Calculated properties

formula  symmetry  system  functional  remark  result  lab value
tetragonal strontium zirconium copper silicide SrZrCu$_{4}$Si$_{4}$  P4mm, No. 99  -  SevenNet-l3i5 (machine-learned potential)  without LO-TO splitting  ω$_{max}$(Γ) 351 cm⁻¹  -
TlGaTe2  I4/mcm  -  DFT (r2SCAN)  -  crystallographic density D$_{x}$ 6.920 g/cc; mean nearest-neighbour (NN) spacing 2.853 Å; lattice parameter a 8.590 Å; unit-cell edge length c 6.886 Å; average distance from the Ga site to its 4 nearest neighbors 2.656 Å  a = 8.429, c = 6.865 Å (diffraction)
hexagonal GeSi$_{3}$  P$\bar{6}$m2, No. 187  +1.5% biaxial (11$\bar{2}$0) strain at constant perpendicular cell length  hybrid DFT (HSE06)  -  calculated minimum vertical band gap 1.316 eV  -
cubic lanthanum boride LaB$_{6}$  Pm$\bar{3}$m, No. 221  -  CHGNet 0.3.0 (machine-learned potential)  -  lowest zone-centre optic mode frequency (negative when imaginary) 82.87 cm⁻¹  -
tetragonal Ba$_{3}$O$_{2}$Se  I4/mmm, No. 139  -  DFT (PBEsol)  -  calculated band-gap energy 1.61 eV  -
Fe3AlSi  Pm-3m  -  PET-OMat-S (machine-learned potential)  -  stiffness matrix element C11 298.5 GPa; stiffness matrix element C12 -15.85 GPa; stiffness matrix element C44 -0.65 GPa  -
orthorhombic magnesium cadmium mercury telluride MgCdHg$_{2}$Te$_{4}$  Pmm2, No. 25  -0.75% [001] uniaxial strain  DFT (r2SCAN)  -  lattice parameter a 4.655 Å; lattice parameter b 9.300 Å; unit-cell edge length c 6.459 Å; crystallographic density D$_{x}$ 6.226 g/cc; mean nearest-neighbour (NN) spacing 2.817 Å; minimum first-shell coordination distance d$_{min}$ of Hg 2.844 Å  -
tetragonal NaAgB$_{2}$Se$_{4}$  I422, No. 97  -  DFT (PBEsol)  doubtful  directional harmonic mean hole mass ⟨1/m$_{h}$*⟩⁻¹ 1.643 m0  -
fergusonite YNbO4  C2/c  -  SevenNet-0 (machine-learned potential)  -  formation energy from the elements -3.13 eV atom⁻¹  -
Ti3CoSi3Ge  Pm  -  DFT (PBE)  -  calculated band-gap energy 0.00 eV  -
monoclinic potassium chromium oxide KCr$_{3}$O$_{8}$  C2/m, No. 12  +1% [001] uniaxial strain  DFT (PBE)  -  net spin moment 0.25 Bohr magnetons per atom  -
trigonal barium strontium silicide BaSrSi$_{4}$  P$\bar{3}$m1, No. 164  -  r2SCAN+rVV10  -  calculated band-gap energy 0.00 eV  -
orthorhombic niobium vanadium tungsten silicide NbV$_{2}$WSi$_{8}$  Pmmm, No. 47  pressurized to 4 GPa  PET-OMat-S (machine-learned potential)  -  volume per atom 13.3 Å^3/atom  -
tetragonal intermetallic V$_{2}$RuFe  P4/mmm, No. 123  -  DFT (PBE)  -  formation energy from the elements -0.21 eV atom⁻¹  -
monoclinic Ge$_{3}$Si$_{3}$N$_{8}$  Pm, No. 6  -  HSE06@PBE  -  calculated band-gap energy 4.57 eV  -
orthorhombic cobalt bismuth oxide Co$_{2}$Bi$_{3}$O$_{7}$  Cmc2$_{1}$, No. 36  -  PBE+U  -  formation energy from the elements -1.43 eV atom⁻¹  -
Rb4Au7Sn2  R-3m  -  DFT (PBE)  -  volume per atom 31.7 Å^3/atom  volume 29.88 Å³/atom (diffraction)
hexagonal praseodymium manganese carbide PrMn$_{3}$C$_{2}$  P6/mmm, No. 191  -  DFT-LDA  doubtful  electronic density of states near the Fermi level (within about 0.2 eV) 1.511 states/eV per atom  -
Ga5AlN4P2  Cm  -  PET-OMat-S (machine-learned potential)  -  formation energy from the elements -0.41 eV atom⁻¹  -
Cd3SSeTe  Cc, monoclinic  -  PBE+D3(BJ)  -  average electron effective mass 0.08 m0  -
B20 MnSi  -  +0.5% equibiaxial strain in (001)  DFT (PBEsol)  -  net spin moment 0.47 Bohr magnetons per atom  unstrained MnSi (cubic B20, P213): saturation moment per atom 0.2 μB (single crystal, SQUID magnetometry)
cubic Ga$_{4}$As$_{3}$P  P$\bar{4}$3m, No. 215  -  DFT (PBE)  -  volume per atom 23.0 Å^3/atom  -
rutile FeF$_{2}$  -  -  DFT (PBE)  -  lattice parameter a 4.726 Å; unit-cell edge length c 3.348 Å; crystallographic density D$_{x}$ 4.168 g/cc; mean nearest-neighbour (NN) spacing 1.996 Å; minimum first-shell coordination distance d$_{min}$ of F 1.996 Å; maximum distance from F to its first-shell neighbors 2.148 Å  a = 4.7, c = 3.3 Å (rutile), density 4.28 g/cm³ (rutile)
W$_{2}$Se$_{3}$Te  -  two-dimensional crystal  PBE0@PBE  -  calculated minimum vertical band gap 2.509 eV  -